DFT results

## KSr<sub>2</sub>RuO<sub>5</sub>(010) slab in Immm, 6.1 Å thin film
r²SCAN results
remark: not the ground state
largest spin moment on one atom: 1.600 μB

## MnHfF<sub>6</sub>(10-10) slab in R-3, 8.3 Å thin film
HISS results
largest spin moment on one atom: 4.469 μB

## Mg<sub>2</sub>CrCo<sub>3</sub>S<sub>8</sub> in R-3m
vdW-DF-cx results
remark: not the ground state
largest spin moment on one atom: 2.827 μB

## Mg<sub>3</sub>Ni<sub>5</sub>O<sub>8</sub> in R-3m
r²SCAN results
remark: not the ground state
largest spin moment on one atom: 1.700 μB

## HfSi<sub>2</sub>C<sub>3</sub> in P3m1, Ta replacing Si (site 3 of 4), sublattice concentration 1/16
GGA-PBEsol results
remark: doubtful: the result may have an error that comes from the set-up or the analysis
largest spin moment on one atom: 0.057 μB

## V<sub>3</sub>InO<sub>6</sub> in R3
HSE results
largest spin moment on one atom: 1.894 μB

## KLiMnCl<sub>6</sub> in P312
GGA-PBEsol results
largest spin moment on one atom: 2.762 μB

## EuC<sub>2</sub> (europium dicarbide) in I4/mmm, (100) surface, 3.8 Å thin film
HSE results
largest spin moment on one atom: 6.831 μB

## Ag2FeSiS4 in Pc
mBEEF results
largest spin moment on one atom: 3.409 μB

## CdCo<sub>2</sub>F<sub>6</sub> in P-31m
GGA-PBEsol results
largest spin moment on one atom: 2.619 μB

## RuIrCo<sub>4</sub>(010) slab in Amm2, 6.5 Å thin film
HSE results
largest spin moment on one atom: 2.187 μB

## CoNi<sub>7</sub> in Fm-3m
MS0 results
largest spin moment on one atom: 1.834 μB

## 3R beta-CuCNS in R3m, Sn substituting for Cu, 1 in 8
PBEsol0 results
remark: doubtful: differences from other cells or methods may come from unequal k-meshes, smearings or other settings
largest spin moment on one atom: 0.118 μB

## LaCoPO (lanthanum cobalt oxyphosphide) in P4/nmm, (100) surface, 3.9 Å thin film
vdW-DF-C09 results
largest spin moment on one atom: 0.000 μB

## Li2ReO3 in R-3c
HSE12 results
largest spin moment on one atom: 1.863 μB

## Rb<sub>2</sub>NaMnH<sub>6</sub>(11-20) slab in P-3m1, 11.9 Å thin film
HSE results
remark: doubtful: two programs disagree under PBEsol
largest spin moment on one atom: 1.769 μB

## Cs<sub>2</sub>MoOCl<sub>5</sub>(100) slab in I4mm, 3.6 Å thin film
GGA-PBEsol results
largest spin moment on one atom: 0.442 μB

## CsGdTe<sub>4</sub>(100) slab in P4/nbm, 6.8 Å thin film
r²SCAN results
largest spin moment on one atom: 6.809 μB

## Rb<sub>2</sub>MoOBr<sub>5</sub> in I4mm
GGA-PBEsol results
largest spin moment on one atom: 0.438 μB

## Ba2OsRhO6 in R-3
HSE results
largest spin moment on one atom: 2.033 μB

## ZrTiSn, (001)-oriented slab, around 8 Å in thickness, indices relative to the ordered structure's axes, outermost Sn exchanged for Ga
HSE12 results
largest spin moment on one atom: 1.081 μB

## Rb4AuI2Cl in P2/m, Se substituting for Cl, 1 in 4
revM11 results
remark: doubtful: differences from other cells or methods may come from unequal k-meshes, smearings or other settings
largest spin moment on one atom: 0.524 μB

## MgLa2VO6 in R-3, (11-20) surface, 5.5 Å film
HSE results
remark: doubtful: the result may have an error that comes from the set-up or the analysis
largest spin moment on one atom: 0.775 μB

## Al<sub>4</sub>CO<sub>4</sub> (aluminum tetraoxycarbide) in Cmc2<sub>1</sub>, Nb replacing Al (site 3 of 3), doped with 6.25% niobium
TM results
remark: doubtful: differences from other cells or methods may come from unequal k-meshes, smearings or other settings
largest spin moment on one atom: 1.199 μB

## LaTaO<sub>4</sub> (lanthanum tantalate) in Cmc2<sub>1</sub>, Pd replacing Ta, doped with 25% palladium
r²SCAN results
remark: doubtful: the cells may be in different spin or electronic states, so their differences needn't come from the stated change
largest spin moment on one atom: 0.555 μB

## monoclinic nickel tungstate
GAM results
remark: not the ground state
largest spin moment on one atom: 1.548 μB
experiment: ordered moment = 2.25 μB (single crystal, for Ni, single-crystal neutron diffraction)

## Rb2OsF2Br4 in C2/m
r2SCAN+D3(BJ)-ATM results
largest spin moment on one atom: 1.135 μB

## Gd3SnO in C222
HISS results
largest spin moment on one atom: 7.140 μB

## EuFCl in P4/nmm
OFR2 results
largest spin moment on one atom: 6.475 μB

## Rb<sub>2</sub>VAs<sub>2</sub> in Ibam
r2SCAN+rVV10 results
largest spin moment on one atom: 1.416 μB

## behoite (BeH<sub>2</sub>O<sub>2</sub>), P replacing O (site 2 of 2), sublattice concentration 1/16
r2SCAN+D3(BJ)-ATM results
remark: doubtful: the result may have an error that comes from the set-up or the analysis
largest spin moment on one atom: 0.114 μB

## Li6FeCl8 in Fm-3m
HSE results
largest spin moment on one atom: 3.650 μB